Task: estimate the PBEsol+DMFT result for the (11-20) surface plane of Fe₂Si (diiron silicide) (space group P-3m1) (7.8 Å film).
Answer: calculated VBM–CBM gap 0.00 eV

Task: estimate the HSEsol result for the (010) surface plane of Sc₂Te₃ (scandium(III) telluride) (space group C2/m) (6.1 Å film).
Answer: calculated VBM–CBM gap 1.41 eV

Q: What does DFT-r2SCAN give for the In₂AlAs₃(110) surface (space group C222₁) (16.9 Å film)?
A: The calculated VBM–CBM gap is 1.09 eV.

Q: What does DFT-r2SCAN give for the (001) surface of Y2HfO5 (space group Cmcm) (10.8 Å film)?
A: The calculated VBM–CBM gap is 3.67 eV.

Q: What does optB88-vdW give for the Hf₃MoRu₂(110) surface (space group P4/mmm) (9.1 Å film)?
A: The calculated VBM–CBM gap is 0.00 eV.

Task: estimate the DFT-HSE06 result for the Ag₂SiTe₃(010) surface (space group Cc) (19.9 Å film).
Answer: calculated VBM–CBM gap 1.36 eV

Task: estimate the HSEsol result for Ti₂CoIrRh₂ (space group P2/c).
Answer: calculated VBM–CBM gap 0.00 eV

Q: What does DFT-r2SCAN give for the (100) surface of UIr2Ge2 (space group P4/nmm) (6.2 Å film) (remark: not the ground state)?
A: The calculated VBM–CBM gap is 0.00 eV.

Task: estimate the r²SCAN-L result for rock-salt neptunium monotelluride.
Answer: calculated VBM–CBM gap 0.00 eV

Q: What does DFT-r2SCAN give for the U₂Ni₂Sn(100) surface (space group P4/mbm) (10.0 Å film) (remark: doubtful: the cell isn't fully relaxed)?
A: The calculated VBM–CBM gap is 0.00 eV.
In the lab, bulk U2Ni2Sn (P4/mbm) shows a band gap of 0 eV (a metal, no gap).

Task: estimate the DFT-PBEsol result for YScO3 (space group R-3).
Answer: calculated VBM–CBM gap 4.43 eV
Experimentally, YScO3 (phase not stated) has a band gap of 5.8 eV (film, co-sputtered on Ge).

Q: What does DFT-r2SCAN give for the Mg₇In₂Ga₂(100) surface (space group C2/m) (10.3 Å film)?
A: The calculated VBM–CBM gap is 0.00 eV.

Task: estimate the HISS result for K₂HOCl (space group P2₁/m).
Answer: calculated VBM–CBM gap 6.28 eV

Q: What does DFT-HSE06 give for SrHOCl (space group P6₃mc)?
A: The calculated VBM–CBM gap is 6.55 eV.

Q: What does DFT-HSE06 give for Sc₅SeS₅ (space group P-1)?
A: The calculated VBM–CBM gap is 0.00 eV.

Task: estimate the DFT-PBEsol result for In₂Ga₂S₃Se₃ (space group C2).
Answer: calculated VBM–CBM gap 0.00 eV

Q: What does DFT-r2SCAN give for the (010) surface of V2Ti2O7 (space group P-1) (5.0 Å film)?
A: The calculated VBM–CBM gap is 0.82 eV.

Task: estimate the sX-LDA result for Cs₃RbK₂Sb₂ (space group P3m1).
Answer: calculated VBM–CBM gap 0.40 eV

Task: estimate the DFT-r2SCAN result for CrCoNi₂ (space group P4/mmm).
Answer: calculated VBM–CBM gap 0.00 eV

Q: What does DFT-HSE06 give for V2NbGa2 (space group P4/mbm)?
A: The calculated VBM–CBM gap is 0.00 eV.

Q: What does HSEsol give for a two-dimensional (2D) nanosheet of PtSe₂ (platinum diselenide) (space group R-3m) (2 layers)?
A: The calculated VBM–CBM gap is 1.39 eV.
Experiment gives PtSe2 (layered 1T, P-3m1) a band gap of 0.6 eV (few layers, 2 layers, scanning tunneling spectroscopy).

Task: estimate the DFT-HSE06 result for the (001) surface plane of In₂Se (indium(I) selenide) (space group C2/m) (12.2 Å film).
Answer: calculated VBM–CBM gap 0.56 eV

Q: What does DFT-PBEsol give for the Ti₃WRu₂(110) surface (space group P4/mmm) (6.5 Å film)?
A: The calculated VBM–CBM gap is 0.00 eV.

Task: estimate the DFT-HSE06 result for the Li₄BaBi₂(10-11) surface (space group R-3m) (12.4 Å film).
Answer: calculated VBM–CBM gap 1.24 eV

Q: What does DFT-HSE06 give for the (10-10) surface of MgCd2Zn3S6 (space group P31m) (11.7 Å film)?
A: The calculated VBM–CBM gap is 3.36 eV.

Task: estimate the DFT (LDA) result for Na₂CdBrCl₃ (space group Amm2).
Answer: calculated VBM–CBM gap 3.25 eV

Task: estimate the PBEsol0 result for Ga₈Te₅Se₂S (space group Pm).
Answer: calculated VBM–CBM gap 1.73 eV

Q: What does r²SCAN+D3(BJ) give for α-As2Te3 (space group C2/m)?
A: The calculated VBM–CBM gap is 0.53 eV.
As measured, it has a band gap of 0.46 eV (alpha, monoclinic).

Q: What does DFT-HSE06 give for the (100) surface of V9Ir (space group C2/m) (12.0 Å film)?
A: The calculated VBM–CBM gap is 0.00 eV.

Q: What does HSE06+D3 give for RuSe₂ (ruthenium diselenide) (space group C2/m)?
A: The calculated VBM–CBM gap is 0.71 eV.
In experiments on RuSe2 (Pa-3), the band gap is 0.9 eV.

Q: What does r²SCANh give for Ag₂ZnGeSe₄ (space group C2)?
A: The calculated VBM–CBM gap is 1.29 eV.

Task: estimate the DFT-r2SCAN result for Sr₂Pd₂Si₃Ge₃ (space group C2).
Answer: calculated VBM–CBM gap 0.00 eV